First-principles data

GGA-PBE predicts that CrNi3Tl2Se4 in P-4m2 (uniaxial strain ε = +0.5% along [001]) has a mean density of states in a window of roughly ±0.2 eV centred on EF of 0.933 states/eV per atom, an electron spin polarization in an energy window around EF of 41.12 % and a largest local magnetic moment (spin contribution) of 2.792 μB.
LDA predicts that Pb2CGe in P3m1 has a mean density of states in a window of roughly ±0.4 eV centred on EF of 0.382 states/eV per atom.
SCAN gives NaSr2O6Br in Fm-3m (remark: doubtful) a harmonic average of the effective mass of holes over crystal directions of 1.467 m₀.
r²SCAN predicts that a sheet of CrMoO6 (in-plane strain: -0.5%, biaxial) (remark: doubtful) has a conduction band minimum below the vacuum level of 7.77 eV.
PET-OMat-S (machine-learned potential) predicts that Nb2Si in P-3m1 has a mean atomic volume of 17.8 Å3/atom.
PET-OMat-S (machine-learned potential) predicts that SnGe in P-6m2 (+3% biaxial strain in the (11-20) plane, other dimensions held) has an elastic strain energy of 16.82 meV per atom and an average in-plane stress (tensile positive) of 2.837 GPa.
GGA-PBEsol gives EuC6 in P63/mmc a net magnetic moment μ of 0.99 μB/atom.
PBE+U gives BaEu2Zr2S7 in I4/mmm an enthalpy of formation of -2.09 eV per atom.
mBJ+SOC predicts that zinc-blende AlSb (constrained to the GaSb lattice) has a computed bandgap of 1.52 eV. Experimentally, unstrained AlSb (F-43m) has a band gap of 1.63 eV (300 K, bulk).
GGA-PBEsol gives GeSi3O8 in C2/m (at 4 GPa) a mean atomic volume of 8.1 Å3/atom.
GGA-PBE gives rutile HfO2 in P42/mnm (+3.6% biaxial strain in the (001) plane) an out-of-plane strain normal to (001) of -1.919 %.
rev-vdW-DF2 gives Y2AuAlTe5 in P3m1 (+0.8% equibiaxial strain in (10-10)) a mean atomic volume of 30.0 Å3/atom.
GFN1-xTB (tight binding) predicts that NbMoS4 in P-6m2 (+1.5% biaxial strain in the (0001) plane) has a mean density of states in a window of roughly ±0.2 eV centred on EF of 0.769 states/eV per atom, an elastic strain energy of 4.171 meV per atom and an average in-plane stress (tensile positive) of 2.369 GPa.
r²SCAN gives tetragonal PbTiO3 a mean atomic volume of 13.2 Å3/atom. Experiment gives it a volume of 12.66 Å³/atom (90 K, diffraction).
r²SCAN predicts that GaZn in P4/mmm has a mean atomic volume of 16.5 Å3/atom.
GGA-PBEsol gives MgCoO2 in Pmn21 (+2% equibiaxial strain in (010)) a largest local magnetic moment (spin contribution) of 2.351 μB, an elastic strain energy of 4.160 meV per atom and an average in-plane stress (tensile positive) of 2.990 GPa.